DFT results

At the DFT (PBEsol) level, GaAlB3N5 [R3m] (at 20 gigapascals) (remark: without LO-TO splitting) shows a highest-frequency Γ mode without LO–TO splitting of 1284 cm-1.
According to DFT (PBEsol), Li2CaSe2 [P-3m1] (remark: without LO-TO splitting) has a highest-frequency Γ mode without LO–TO splitting of 356 cm-1.
At the r2SCAN meta-GGA level, RbIBr2 [R-3m] (remark: without LO-TO splitting) shows a highest-frequency Γ mode without LO–TO splitting of 163 cm-1.
At the optPBE-vdW level, Ga4P3Sb [Amm2] (remark: without LO-TO splitting) shows a highest-frequency Γ mode without LO–TO splitting of 339 cm-1.
According to PET-OMat-S (machine-learned potential), IrPdCuAl [F-43m] (remark: without LO-TO splitting) has a highest-frequency Γ mode without LO–TO splitting of 283 cm-1.
According to DFT (PBEsol), TaNbCo4Al6 [I4/mmm] ((100)-plane biaxial strain: +0.5%) (remark: without LO-TO splitting) has a highest-frequency Γ mode without LO–TO splitting of 390 cm-1.
According to MACE-MPA-0 (machine-learned potential), beta-molybdenum monoboride [Cmcm] (remark: without LO-TO splitting) has a highest-frequency Γ mode without LO–TO splitting of 675 cm-1.
At the DFT (PBEsol) level, Fe3PdN [Pm-3m] (remark: without LO-TO splitting) shows a highest-frequency Γ mode without LO–TO splitting of 643 cm-1.
According to MACE-MPA-0 (machine-learned potential), In2AlN2Sb [P3m1] (remark: without LO-TO splitting) has a highest-frequency Γ mode without LO–TO splitting of 524 cm-1.
At the PET-MAD-S 1.6 (machine-learned potential) level, Ta4AuSiC2 [P-6m2] (remark: without LO-TO splitting) shows a highest-frequency Γ mode without LO–TO splitting of 612 cm-1.
At the DFT (PBEsol) level, Y3Rh2Ag [P4/mmm] ((001)-plane biaxial strain: -0.75%) (remark: without LO-TO splitting) shows a highest-frequency Γ mode without LO–TO splitting of 190 cm-1.
At the r2SCAN meta-GGA level, ZnNi2In [P4/mmm] (remark: without LO-TO splitting) shows a highest-frequency Γ mode without LO–TO splitting of 239 cm-1.
According to DFT (PBEsol), V2B3 [Cmcm] (remark: without LO-TO splitting) has a highest-frequency Γ mode without LO–TO splitting of 943 cm-1.
According to r2SCAN+rVV10, NiO2F2 [P-1] (under uniaxial strain of -2.4% in the [010] direction) (remark: without LO-TO splitting) has a highest-frequency Γ mode without LO–TO splitting of 1250 cm-1.
According to HSE06 hybrid DFT, AgZnSn [F-43m] (remark: without LO-TO splitting) has a highest-frequency Γ mode without LO–TO splitting of 147 cm-1.
According to r2SCAN meta-GGA, Ba4LiZn [P4/mmm] (remark: without LO-TO splitting) has a highest-frequency Γ mode without LO–TO splitting of 229 cm-1.
According to DFT-LDA, ScRhIr2 [P4/mmm] (remark: without LO-TO splitting) has a highest-frequency Γ mode without LO–TO splitting of 265 cm-1.
According to PET-OMat-S (machine-learned potential), Ge5S2Te3 [Cm] (remark: without LO-TO splitting) has a highest-frequency Γ mode without LO–TO splitting of 252 cm-1.
At the DFT (PBEsol) level, MgLa2GeO6 [R-3] (under uniaxial strain of +2% in the [11-20] direction) (remark: without LO-TO splitting) shows a highest-frequency Γ mode without LO–TO splitting of 694 cm-1.
At the PET-OMAD-S (machine-learned potential) level, BaSb [P-6m2] (remark: without LO-TO splitting) shows a highest-frequency Γ mode without LO–TO splitting of 117 cm-1.
According to MACE-MPA-0 (machine-learned potential), CdZnSe2 [Pmc21] (remark: without LO-TO splitting) has a highest-frequency Γ mode without LO–TO splitting of 196 cm-1.
At the MACE-MPA-0 (machine-learned potential) level, FeRh2In [P4/mmm] (remark: without LO-TO splitting) shows a highest-frequency Γ mode without LO–TO splitting of 200 cm-1.
At the r2SCAN meta-GGA level, zincblende zinc(II) sulfide [F-43m] (+6.75% shear, axes [110] and [001]) (remark: without LO-TO splitting) shows a highest-frequency Γ mode without LO–TO splitting of 280 cm-1. Measurements on unstrained ZnS (F-43m) find a highest zone-centre phonon of 277 cm⁻¹ (Raman scattering at room temperature).
According to r2SCAN meta-GGA, LiPd2Cu9 [P-3m1] (remark: without LO-TO splitting) has a highest-frequency Γ mode without LO–TO splitting of 407 cm-1.
According to HISS, Nb2RuNi [P4/mmm] (remark: without LO-TO splitting) has a highest-frequency Γ mode without LO–TO splitting of 263 cm-1.
According to PET-MAD-S 1.6 (machine-learned potential), hexagonal WSi2 [P6222] (+1.6% uniaxial strain along [11-20]) (remark: without LO-TO splitting) has a highest-frequency Γ mode without LO–TO splitting of 433 cm-1. Experimentally, WSi2 (I4/mmm) has a highest zone-centre phonon of 450 cm⁻¹ (film, Raman scattering).
At the DFT-LDA level, SrTl [Pm-3m] (remark: without LO-TO splitting) shows a highest-frequency Γ mode without LO–TO splitting of 98 cm-1.
According to PET-MAD-S 1.6 (machine-learned potential), BaAuGaGe2 [I-4m2] (remark: without LO-TO splitting) has a highest-frequency Γ mode without LO–TO splitting of 184 cm-1.
According to DFT (PBEsol), AuFe2Zn [P4/mmm] (remark: without LO-TO splitting) has a highest-frequency Γ mode without LO–TO splitting of 252 cm-1.
According to DFT (PBEsol), CuAl2-type Ta2Ni [I4/mcm] (-2% biaxial strain in the (100) plane) (remark: without LO-TO splitting) has a highest-frequency Γ mode without LO–TO splitting of 373 cm-1.
At the MACE-MPA-0 (machine-learned potential) level, InFeB2O6 [R-3] (under uniaxial strain of +1% in the [11-20] direction) (remark: not the ground state; without LO-TO splitting) shows a highest-frequency Γ mode without LO–TO splitting of 1133 cm-1.
According to DFT (PBEsol), FeB [Cmcm] (-1.2% biaxial strain in the (001) plane) (remark: without LO-TO splitting) has a highest-frequency Γ mode without LO–TO splitting of 723 cm-1.